First-principles data

optPBE-vdW run on A15 Nb₃Pt (space group #223) finished: average volume per atom = 17.6 Å^3/atom; vs experiment: volume = 17.13 Å³/atom (diffraction)
PET-OMat-S (machine-learned potential) run on WNi₄Al₃ (space group #139) finished: average volume per atom = 12.6 Å^3/atom
N12 run on CoSnBr₆ (space group #148) finished: average volume per atom = 27.4 Å^3/atom
MACE-MPA-0 (machine-learned potential) run on MnFeGe (space group #194), pressurized to 6 GPa finished: average volume per atom = 11.9 Å^3/atom
PET-OMat-S (machine-learned potential) run on CrCu₃ (space group #59), (001) plane strained biaxially by -1% finished: average volume per atom = 12.4 Å^3/atom
SevenNet-0 (machine-learned potential) run on Zr₃CO (space group #148) finished: average volume per atom = 15.1 Å^3/atom
DFT (PBEsol) run on Ti₃Mo₃C₄ (space group #156) finished: average volume per atom = 12.0 Å^3/atom
SevenNet-0 (machine-learned potential) run on Ta₂Ru₄CoNi (space group #123) finished: average volume per atom = 14.1 Å^3/atom
DFT (PBEsol) run on Pd₈Sn₂Bi (space group #12), uniaxial [100] strain of -1.6% finished: average volume per atom = 16.5 Å^3/atom
MACE-MPA-0 (machine-learned potential) run on UIrSi (space group #62) finished: average volume per atom = 17.9 Å^3/atom
GFN1-xTB (tight binding) run on GaAl4BP6 (space group Cm), +1% uniaxial strain along [010] finished: average volume per atom = 20.0 Å^3/atom
DFT (r2SCAN) run on PdIn₆ (space group #123) finished: average volume per atom = 24.6 Å^3/atom
DFT (r2SCAN) run on TaMo₂W₃Al₂ (space group #5) finished: average volume per atom = 15.6 Å^3/atom
PET-OMat-S (machine-learned potential) run on ordered Cd₀.₅Zn₀.₅Te (space group #160), (0001) plane strained biaxially by -2% finished: average volume per atom = 32.0 Å^3/atom
DFT (r2SCAN) run on manganese(III) oxide (space group #167) (remark: doubtful: this method may have relaxed the cell to another structure than the given one) finished: average volume per atom = 10.0 Å^3/atom; vs experiment: Mn2O3 (Ia-3): volume = 10.48 Å³/atom (diffraction)
DFT (r2SCAN) run on Sr₃Ga (space group #123) finished: average volume per atom = 41.8 Å^3/atom
MACE-MPA-0 (machine-learned potential) run on Ni₇Ga (space group #139) finished: average volume per atom = 11.2 Å^3/atom
r2SCAN+D3(BJ) run on C₆H₁₀INO₂ (space group #2) finished: average volume per atom = 10.0 Å^3/atom; vs experiment: volume = 10.57 Å³/atom (293 K, diffraction)
DFT-LDA run on CoCu₃ (space group #63), moments aligned in the same direction finished: average volume per atom = 10.7 Å^3/atom
r2SCAN+rVV10 run on La₂NiAlO₆ (space group #148) finished: average volume per atom = 11.0 Å^3/atom
SOGGA run on SiS2 (space group C2/m) finished: average volume per atom = 16.6 Å^3/atom; vs experiment: SiS2 (I-42d): volume = 21.34 Å³/atom (diffraction)
SG4 run on Mg₄RhPdGe₂ (space group #187) finished: average volume per atom = 17.3 Å^3/atom
DFT (r2SCAN) run on Sc4P2SbAsO16 (space group Immm), +1.2% uniaxial strain along [010] finished: average volume per atom = 10.5 Å^3/atom
SevenNet-0 (machine-learned potential) run on Ag₂FeGeSe₄ (space group #31) (remark: not the ground state) finished: average volume per atom = 25.3 Å^3/atom